Calculated properties

Compound; Symmetry; System; expt.; Method; Mean atomic volume [Å³/atom]
LaLuO3 (lanthanum lutetium oxide); I4/mcm; -; -; vdW-DF-cx; 14
CuO; P42/mmc; at 6 GPa; CuO (C2/c) at ambient pressure: volume 10.13 Å³/atom (diffraction); RPBE; 11
KCdAs; P4/nmm; -; -; DFT (PBEsol); 27
cubic Cs3Sb; -; (110) biaxial strain, ε = +0.8%; -; DFT (PBE); 52
TiO2 (anatase); -; under uniaxial strain of +0.5% in the [110] direction; unstrained TiO2 (I41/amd): volume 11.35 Å³/atom (298 K, diffraction); DFT (PBEsol); 11
Ta3Ni4; R-3; -; -; PET-OMat-S (machine-learned potential); 14
MgSnN2 (magnesium tin nitride); P3m1; -; -; r²SCAN+rVV10; 14
La7Ni3 intermetallic; P6_3mc; -; volume 28.83 Å³/atom (diffraction); DFT (PBE); 29
CsLaTi2S6; P-6m2; at 1.5 GPa; -; DFT (PBEsol); 21
IrPtNi2Si4 (iridium platinum nickel silicide); Pm; (100) biaxial strain, ε = -1.2%; -; MACE-MPA-0 (machine-learned potential); 13
zinc-blende Si0.5Ge0.5; -; P = 6 GPa; -; GFN1-xTB (tight binding); 22
Ru2GaP (ruthenium gallium phosphide); P2_1; -; -; DFT (PBEsol); 14